Comparing methods with experiment: lattice constant a

Lu3Ni7B2 (P63/mmc)
- measured: 5.015 Å (298 K)
- calculated, DFT-PBE: 4.997 Å

tetragonal Na3SbS4 (P-421c)
- measured: 7.16 Å (tetragonal, powder, structural analysis from earlier work)
- calculated, DFT-PBEsol: 7.089 Å
- calculated, DFT (r2SCAN): 7.133 Å
- calculated, DFT-PBE: 7.213 Å

KAlGe (P4/nmm)
- measured: 4.298 Å (anti-PbFCl type, tetragonal, single crystal, 296 K, single-crystal synchrotron XRD)
- calculated, DFT (r2SCAN): 4.289 Å

PrAuSn (P63/mmc)
- measured: 4.71 Å (CaIn2 type, X-ray powder diffraction)
- calculated, DFT-PBE: 4.755 Å